First-principles data

Task: estimate the PBEsol result for BaZnGa<sub>2</sub>Al (I-4m2) (ε_[001] = -2%, uniaxial).
Answer: mean atomic volume 21.3 Å^3/atom

Task: estimate the MACE-MPA-0 (machine-learned potential) result for Cu2ZnAl2Se5 (Cm).
Answer: mean atomic volume 22.5 Å^3/atom

Q: What does PBEsol give for ordered Hf<sub>0.5</sub>Ti<sub>0.5</sub>Si (Amm2)?
A: The mean atomic volume is 15.7 Å^3/atom.

Q: What does HISS give for NbCo (P2/m)?
A: The mean atomic volume is 13.7 Å^3/atom.

Task: estimate the HSE06+D3(BJ) result for Ca<sub>2</sub>CuZn (R3m).
Answer: mean atomic volume 26.5 Å^3/atom

Q: What does optB88-vdW give for SrO<sub>2</sub> (Immm) (pressure: 2.5 GPa)?
A: The mean atomic volume is 15.0 Å^3/atom.
Experiment gives SrO2 (I4/mmm) at ambient pressure a volume of 13.76 Å³/atom (diffraction).

Task: estimate the PBEsol result for BaCF (C2/m) ((001)-plane biaxial strain: +1.2%).
Answer: mean atomic volume 21.1 Å^3/atom

Q: What does HSE06 give for TiW<sub>2</sub>Ru (Immm)?
A: The mean atomic volume is 15.1 Å^3/atom.

Q: What does PET-MAD-S 1.6 (machine-learned potential) give for RhSn<sub>2</sub> (Fm-3m)?
A: The mean atomic volume is 21.1 Å^3/atom.
When RhSn2 (I4/mcm) is measured, the volume is 19.37 Å³/atom (diffraction).

Task: estimate the r2SCAN result for SrMgC<sub>4</sub> (Cmmm).
Answer: mean atomic volume 17.0 Å^3/atom

Task: estimate the HSE06 result for TaNi<sub>2</sub>Al<sub>3</sub> (P4/mmm).
Answer: mean atomic volume 13.3 Å^3/atom

Q: What does HSE06 give for HgSn<sub>2</sub>ZnS<sub>4</sub> (C2/m)?
A: The mean atomic volume is 23.0 Å^3/atom.